First-principles data

Crystal & Space group & System & Method & Remark & Result & measured \\
\hline
ordered Mg$_{0.5}$Hg$_{0.5}$Te & C2/c, no. 15 & As at the Te position, 1 in 16 & vdW-DF-cx & doubtful: the cells may differ in a second way, such as a distortion that only some of them made, so their differences needn't come from the stated change & calculated widest gap in the density of states around E$_F$ 1.035 eV & - \\
tetragonal SrTiO3 & I4/mcm & Sb substituting for Ti, 1 in 8 & HSE06 & - & calculated widest gap in the density of states around E$_F$ 3.488 eV; calculated E$_{gap}$ (HOMO-LUMO) 0.000 eV & undoped SrTiO3 (perovskite, I4/mcm): band gap 3.22 eV (single crystal, 8 K, photoluminescence) \\
Ca$_2$AlBiO$_6$ & P2$_1$/c, no. 14 & Sb at the Bi position, 1 in 4 & PBEsol & - & calculated widest gap in the density of states around E$_F$ 1.976 eV; calculated E$_{gap}$ (HOMO-LUMO) 1.976 eV & - \\
MgCrP2O7 & C2 & neutral O vacancy (site 3 of 4), 33-atom cell & r2SCAN & - & calculated widest gap in the density of states around E$_F$ 1.514 eV; calculated E$_{gap}$ (HOMO-LUMO) 1.514 eV & - \\
LiTiIrSi & F-43m, no. 216 & Ca at the Li position, 1 in 16 & optB86b-vdW & - & calculated widest gap in the density of states around E$_F$ 0.982 eV; calculated E$_{gap}$ (HOMO-LUMO) 0.000 eV & - \\
MgS & Pmmn & neutral S vacancy (site 1 of 2), 72-atom cell & r²SCAN+D4 & - & calculated widest gap in the density of states around E$_F$ 2.720 eV; calculated E$_{gap}$ (HOMO-LUMO) 2.720 eV & - \\
B$_4$P$_2$AsSb & P-4m2, no. 115 & neutral P interstitial, 32-atom cell & mBJ & - & calculated widest gap in the density of states around E$_F$ 0.279 eV; calculated E$_{gap}$ (HOMO-LUMO) 0.279 eV & - \\
wolframite-type indium vanadate & - & - & HSE06 & - & calculated widest gap in the density of states around E$_F$ 3.031 eV; calculated E$_{gap}$ (HOMO-LUMO) 3.031 eV & - \\
SrTiP2O8 & C2/c, #15 & - & LDA & - & calculated widest gap in the density of states around E$_F$ 2.751 eV; calculated E$_{gap}$ (HOMO-LUMO) 2.751 eV & SrTiP2O8 (phase not stated): optical gap 3.6 eV (UV absorption edge, UV-Vis absorption) \\
InAl$_4$PAs$_4$ & Cm, no. 8 & Si at the P position, 1 in 5 & r2SCAN & - & calculated widest gap in the density of states around E$_F$ 1.646 eV; calculated E$_{gap}$ (HOMO-LUMO) 0.000 eV & - \\
HfS3 & P21/m & - & DSH & - & calculated widest gap in the density of states around E$_F$ 2.280 eV; calculated E$_{gap}$ (HOMO-LUMO) 2.280 eV & optical gap 2.8 eV (ZrSe3 type, optical absorption) \\
Mg$_2$Zn$_3$SSe$_4$ & R3m, no. 160 & neutral S vacancy, 40-atom cell & HSE06 & - & calculated widest gap in the density of states around E$_F$ 2.260 eV; calculated E$_{gap}$ (HOMO-LUMO) 2.260 eV & - \\